Computed values

Pb$_3$Ge$_2$Sn [No. 156] by PET-MAD-S 1.6 (machine-learned potential) => C$_{44}$ 16.39 GPa
GaAl$_2$N$_3$ [No. 186] by r2SCAN+rVV10 (remark: doubtful: it includes the strain energy of another functional's geometry) => heat of formation -1.40 eV atom⁻¹
nickel oxide (NiO), two-dimensional crystal by DFT-PBEsol => vacuum work function 4.96 eV
HfSnO$_4$ [No. 65], uniaxial strain ε = -2.4% along [001] by DFT-PBEsol => lattice constant a 6.838 Å, b-axis lattice constant 6.870 Å, lattice parameter c 3.118 Å, theoretical density 8.190 g/cm3, nearest-neighbor distance averaged over all atoms 2.057 Å, shortest Sn nearest-neighbour distance 2.062 Å
PbZr$_3$O$_4$F$_6$ [No. 225] by PET-OMAD-S (machine-learned potential) => frequency of the lowest Γ-point optical mode (negative values denote imaginary frequencies) 53.56 cm^-1
InAlO3, sheet, on the lattice of GaAlO3 by PET-OMat-S (machine-learned potential) (remark: without LO-TO splitting) => highest phonon wavenumber at q = 0 (without LO–TO splitting) 699 cm^-1
strontium oxide (SrO) [No. 129] by DFT-PBEsol => direction-averaged hole mass m$_h$ (harmonic mean) 1.426 mₑ
TaWTe$_4$, two-dimensional crystal, ε$_{biax}$ = +3% in plane by DFT-r2SCAN => electronic DOS in a window of about ±0.2 eV centered on the Fermi energy 0.559 states/eV per atom
CdMn$_2$SnO$_6$ [No. 146] by BLYP => heat of formation -1.56 eV atom⁻¹
cadmium hafnate (CdHfO$_3$) [No. 161] by DFT-PBEsol => ε(0) 25.1
ZnSiN2 [R3m] by DFT (LDA) => B$_0$ 200 GPa
LaPt2GeAs [Pmm2] by MS2 (remark: doubtful: it includes the strain energy of another functional's geometry) => heat of formation -1.00 eV atom⁻¹
Ba$_2$ZrTiO$_6$ [No. 123], uniaxial strain ε = -1.6% along [001] by DFT-PBE => average transverse strain 0.392 %
ordered Hf$_{0.5}$Ti$_{0.5}$Cl$_4$ [No. 3] by PBE+D3(BJ) => lattice constant a 6.050 Å, b-axis lattice constant 7.315 Å, lattice parameter c 6.218 Å, theoretical density 3.236 g/cm3, nearest-neighbor distance averaged over all atoms 2.317 Å, ∠(a, c) of the conventional cell 108.0 deg
indium tantalate (InTaO$_4$) [No. 65] by PW91 (remark: doubtful: it includes the strain energy of another functional's geometry) => heat of formation -2.33 eV atom⁻¹
Sr$_3$FeIrO$_6$ [No. 167] by DFT-PBEsol => computed bandgap 0.19 eV
Ga$_6$N$_5$P [No. 8] by DFT-PBEsol => lattice constant a 12.19 Å, b-axis lattice constant 3.290 Å, lattice parameter c 7.844 Å, theoretical density 5.697 g/cm3, nearest-neighbor distance averaged over all atoms 1.982 Å, ∠(a, c) of the conventional cell 105.7 deg
Sb2SSeTe [R3m, #160], ε_biax = +1.5% in the (0001) plane, all other strains zero by PBE+D3 => conduction-band effective mass 0.27 mₑ
ordered Hf$_{0.5}$Zr$_{0.5}$O$_2$ [No. 7] by DFT (LDA) => lattice constant a 5.065 Å, b-axis lattice constant 5.159 Å, lattice parameter c 5.220 Å, theoretical density 8.239 g/cm3, nearest-neighbor distance averaged over all atoms 2.062 Å, ∠(a, c) of the conventional cell 99.51 deg
Si$_2$GeSb$_4$ [No. 11] by MACE-MPA-0 (machine-learned potential) => cell volume per atom 32.4 Å³/atom
ordered Sc$_{0.75}$In$_{0.25}$N [No. 166] by DFT-PBEsol => conduction-band effective mass 0.42 mₑ
TaMo$_2$N$_3$ [No. 187] by DFT (LDA) => cell volume per atom 9.9 Å³/atom
CaGaGeH [No. 156] by PET-OMAD-S (machine-learned potential) => frequency of the lowest Γ-point optical mode (negative values denote imaginary frequencies) 143.4 cm^-1
Al2SeS, sheet, on the lattice of Ga2SeS by DFT-PBE (remark: without LO-TO splitting) => highest phonon wavenumber at q = 0 (without LO–TO splitting) 458 cm^-1
titanium dioxide (anatase) by DFT-PBE => ΔE (vs. P3121 phase) -40.86 meV atom⁻¹
ordered GaP$_{0.5}$Sb$_{0.5}$ [No. 160] by DFT (LDA) => cell volume per atom 24.0 Å³/atom
PtNi$_3$Si$_4$ [No. 146] by DFT-PBE => electronic DOS in a window of about ±0.2 eV centered on the Fermi energy 0.385 states/eV per atom
AgIn [Pm-3m] by optB88-vdW => electronic DOS in a window of about ±0.2 eV centered on the Fermi energy 0.403 states/eV per atom, average Fermi velocity 12.01 10⁵ m/s, ΔE (vs. P4/mmm phase) 17.25 meV atom⁻¹
TiTaNbAl$_9$ [No. 42] by DFT-PBE => cell volume per atom 16.0 Å³/atom
CdSnZn$_2$O$_4$ [No. 44] by DFT-PBEsol => conduction-band effective mass 0.60 mₑ
ordered GaTe$_{0.5}$Se$_{0.5}$ [No. 160], uniaxial strain ε = +2.25% along [1$\bar{1}$00] by PBE+D3(BJ) (remark: without LO-TO splitting) => highest phonon wavenumber at q = 0 (without LO–TO splitting) 283 cm^-1
LuRu$_3$B$_2$ [No. 191], biaxial ε$_∥$ = -1.5%, (0001) plane by DFT-PBEsol => cell volume per atom 12.4 Å³/atom; vs experiment: unstrained LuRu3B2 (P6/mmm): volume = 12.88 Å³/atom (diffraction)